Calculated properties

| Compound | Space group | Method | Remark | Result | measured |
|---|---|---|---|---|---|
| Li₂MnV₃O₈ | R3, No. 146 | HSE | - | computed minimum direct band gap 2.80 eV; mass density 4.02 g/cm³; decomposition energy (negative if stable) 39 meV atom⁻¹ | - |
| Ge2V2O7 | C2/c | r²SCAN+U | - | V/N 12.7 Å³ per atom | - |
| CaGa3 | Pm-3m | r²SCAN | - | formation enthalpy -0.29 eV atom⁻¹ | - |
| orthorhombic LaFeO3 | Pnma | r²SCAN+U+rVV10 | - | incompressibility 181 GPa | bulk modulus = 172 GPa (high-pressure diffraction) |
| CuAsTe(312) surface | Pnma, No. 62 | r²SCAN+rVV10 | - | electron work function 5.14 eV | - |
| SmNpO₄ | R3̄m, No. 166 | r²SCAN | 4f levels left out | computed minimum direct band gap 0.65 eV | - |
| β-PbF₂ | - | HSE | - | computed Eg 5.73 eV | band gap = 5.84 eV (298 K, reflectance) |
| V₅Si₃B | P6₃/mcm, No. 193 | r²SCAN | - | incompressibility 218 GPa | - |